DFT results

Tl-1201 (TlSr2CuO5) [P4/mmm]
functional: r2SCAN
formation enthalpy: -1.80 eV per atom

LuPdAs (lutetium palladium arsenide) [P-62m, No. 189]
functional: r2SCAN
formation enthalpy: -1.23 eV per atom

LiAg2TaS4 (lithium silver tantalum sulfide) [I-42m, No. 121]
functional: r²SCAN+rVV10
formation enthalpy: -0.77 eV per atom

yttrium oxybromide (YOBr) [P4/nmm, No. 129]
functional: r²SCAN+rVV10
formation enthalpy: -3.27 eV per atom

NaYCl4 (sodium yttrium chloride) [P3, No. 143]
functional: r²SCAN+rVV10
formation enthalpy: -2.50 eV per atom

BaAuSn intermetallic [Pnma, No. 62]
functional: r2SCAN
formation enthalpy: -0.75 eV per atom

bismuth telluroiodide (BiTeI) [P3m1, No. 156]
functional: r²SCAN+rVV10
formation enthalpy: -0.41 eV per atom
experiment: formation enthalpy = -82.58 kJ/mol (298 K, EMF data of Aliev and Babanly 2008)

TlAlF6 (thallium aluminum fluoride) [P4_2/m, No. 84]
functional: r²SCAN+rVV10
formation enthalpy: -2.89 eV per atom

ZrHg [P4/mmm]
functional: r²SCAN+rVV10
formation enthalpy: -0.28 eV per atom

Cu3Au-type PbPd3
functional: r2SCAN
formation enthalpy: -0.31 eV per atom
experiment: formation enthalpy = -118 kJ/mol, or -0.307 eV per atom (give or take 0.032, by direct synthesis calorimetry)

gallium antimonate (GaSbO4) [P-42_1m, No. 113]
functional: optB86b-vdW
formation enthalpy: -1.71 eV per atom

Ba2PO4I [Pbcm, No. 57]
functional: r2SCAN
formation enthalpy: -2.96 eV per atom